Simulation summary

PBEsol gives HfNi7 (space group P-6m2) a cell length a of 5.083 Å, a length of lattice vector c of 4.095 Å, a density ρ of 10.68 g cm⁻³ and a mean nearest-neighbour distance of 2.466 Å. r2SCAN predicts that Sc3Cu4 (space group I4/mmm) (+0.8% biaxial strain in the (001) plane) has a cell length a of 3.319 Å, a length of lattice vector c of 20.82 Å, a density ρ of 5.634 g cm⁻³, a mean nearest-neighbour distance of 2.679 Å, a minimum first-shell coordination distance d_min of Sc of 2.686 Å and a longest Sc–neighbour distance in the first coordination sphere of 2.750 Å. r2SCAN predicts that SrPdCuGe2 (space group I-4m2) has a cell length a of 4.344 Å, a length of lattice vector c of 10.19 Å, a density ρ of 6.960 g cm⁻³ and a mean nearest-neighbour distance of 2.671 Å. HSE06+D3 predicts that Ga7AlTe3Se5 (space group P3m1) (at 4 GPa) has a cell length a of 3.793 Å, a length of lattice vector c of 31.10 Å, a density ρ of 5.539 g cm⁻³, a mean nearest-neighbour distance of 2.456 Å, a minimum first-shell coordination distance d_min of Se of 2.439 Å and a longest Se–neighbour distance in the first coordination sphere of 2.461 Å. r2SCAN gives CuAlSnSe4 (space group Imma) a cell length a of 7.559 Å, a unit-cell edge length b of 7.682 Å, a length of lattice vector c of 10.76 Å, a density ρ of 5.582 g cm⁻³ and a mean nearest-neighbour distance of 2.488 Å. r2SCAN+D3(BJ) gives Sb2S7 (space group P-1) (-1% biaxial strain in the (001) plane) a cell length a of 6.571 Å, a unit-cell edge length b of 6.587 Å, a length of lattice vector c of 10.93 Å, a density ρ of 3.330 g cm⁻³, a mean nearest-neighbour distance of 2.252 Å and a minimum first-shell coordination distance d_min of Sb of 2.357 Å. HSE06 gives wurtz-stannite MgCu2SiS4 (+0.75% biaxial strain in the (100) plane) a cell length a of 7.510 Å, a unit-cell edge length b of 6.513 Å, a length of lattice vector c of 6.241 Å, a density ρ of 3.348 g cm⁻³, a mean nearest-neighbour distance of 2.221 Å and a minimum first-shell coordination distance d_min of Mg of 2.437 Å. Measurements on MgCu2SiS4 (Pmn21) find a = 7.563, b = 6.448, c = 6.179 Å (293 K, diffraction, on the paper's own axes). Measurements on unstrained MgCu2SiS4 (orthorhombic, Pmn21) find a density of 3.392 g/cm³ (from X-ray cell). r2SCAN gives WAs2 (tungsten diarsenide) (space group C2/m) (+1.2% biaxial strain in the (100) plane) a cell length a of 9.057 Å, a unit-cell edge length b of 3.391 Å, a length of lattice vector c of 7.806 Å, a density ρ of 10.67 g cm⁻³, a mean nearest-neighbour distance of 2.547 Å and a minimum first-shell coordination distance d_min of As of 2.430 Å. Experiment gives WAs2 (C2/m) a = 9.079, b = 3.318, c = 7.692 Å (on the paper's own axes).